Calculated properties

Task: estimate the HSE12s result for Nb$_{6}$IrPd (I4/mmm, tetragonal).
Answer: theoretical band-gap energy 0.00 eV

Task: estimate the GW (G₀W₀@r2SCAN) result for CaAsH (P21/m).
Answer: theoretical direct gap E$_{g}$,dir 1.865 eV

Q: What does MS0 give for Ca$_{4}$RuN$_{4}$ (P$\bar{1}$, triclinic) (remark: doubtful: it includes the strain energy of another functional's geometry)?
A: The heat of formation is -0.63 eV/atom.

Task: estimate the PET-OMat-S (machine-learned potential) result for Ti$_{3}$Mn$_{2}$Fe (P4/mmm, tetragonal).
Answer: minimum optical phonon frequency ω$_{min}$ at the Γ point (imaginary modes negative) 106.4 cm⁻¹

Task: estimate the DFT-r2SCAN result for Mg$_{3}$Cu$_{2}$In (P4/mmm, tetragonal) (-1.5% equibiaxial strain in (001)).
Answer: mean density of states in a window of roughly ±0.2 eV centred on E$_{F}$ 0.274 states/eV per atom

Q: What does DFT-PBEsol give for Bi$_{2}$OS$_{2}$ (Ibam, orthorhombic)?
A: The volume is 21.2 Å^3/atom.

Task: estimate the DFT-HSE06 result for lithium nitrate (LiNO3) (R-3c, #167) (remark: without LO-TO splitting).
Answer: highest Γ-point phonon frequency 1467 cm⁻¹
Measurements on it find a highest zone-centre phonon of 1385 cm⁻¹ (single crystal, polarized Raman spectroscopy).

Q: What does rev-vdW-DF2 give for SrTiBr$_{6}$ (R$\bar{3}$m, rhombohedral)?
A: The volume is 37.3 Å^3/atom.